{"formula": "Ge2NBr", "sg": "Pmn21", "case": "sheet, 1 layer", "xc": "optB88-vdW", "EA [eV]": 4.43}
{"formula": "zinc-blende GaAs", "sg": "F-43m", "case": "(110) surface, 10.2 Å film", "xc": "HSE06@PBE", "EA [eV]": 3.91, "measured": "electron affinity 4.07 eV (single crystal, (110) face, photoelectric threshold minus gap)"}
{"formula": "BiSbTe₃", "sg": "P2/m, No. 10", "case": "isolated sheet, layer count 2", "xc": "r2SCAN+D4", "EA [eV]": 4.25}
{"formula": "Li₂TaSbO₆(11-20)", "sg": "R-3, No. 148", "case": "t_film = 5.2 Å", "xc": "r2SCAN", "EA [eV]": 3.59}
{"formula": "CdZn₄Se₅(100)", "sg": "I-4m2, No. 119", "case": "t_film = 6.2 Å", "xc": "PBEsol", "EA [eV]": 3.87}
{"formula": "In6Se3Te2S", "sg": "Cm", "case": "sheet, 2 layers", "xc": "revPBE+D3(BJ)", "remark": "doubtful", "EA [eV]": 4.21}
{"formula": "BiSbSe₂Te", "case": "neutral Se vacancy defect (next to 1 Bi and 2 Sb) in a sheet, supercell of 20 atoms", "xc": "HSE06@PBE", "EA [eV]": 4.37}
{"formula": "pyrite-type platinum diphosphide(001)", "case": "t_film = 5.7 Å", "xc": "r2SCAN", "EA [eV]": 4.97}
{"formula": "HfSnO₄", "case": "thin (010)-oriented layer, ~7 Å slab cut parallel to {100} of the tetragonal parent structure, with S occupying the outermost O sites", "xc": "HSE06@PBE", "EA [eV]": 5.04}
{"formula": "InAl₂N₃(11-20)", "sg": "P3m1, No. 156", "case": "t_film = 8.1 Å", "xc": "LDA", "EA [eV]": 4.30}
{"formula": "OsSnS(100)", "sg": "Pmn2₁, No. 31", "case": "t_film = 7.6 Å", "xc": "PBE", "EA [eV]": 4.26}
{"formula": "HfO2", "sg": "Pca21", "case": "(100) surface, 7.8 Å film", "xc": "RPBE", "EA [eV]": 2.90, "measured": "HfO2 (phase not stated): electron affinity 2.5 eV"}
{"formula": "aluminum chloride", "sg": "C2/m, No. 12", "case": "isolated sheet, layer count 4", "xc": "PBE+D3(BJ)", "EA [eV]": 2.58}
{"formula": "diamond cubic Si", "sg": "Fd-3m", "case": "(111) surface, 9.5 Å film, hydrogen-capped", "xc": "RPBE", "EA [eV]": 3.58}
{"formula": "β-lead fluoride(111)", "case": "t_film = 3.4 Å", "xc": "HSE06@PBE", "EA [eV]": 2.95}
{"formula": "InSe", "sg": "R3m", "case": "sheet, 3 layers", "xc": "optB88-vdW", "EA [eV]": 4.98, "measured": "InSe (layered, R3m): electron affinity 4.45 eV (few layers)"}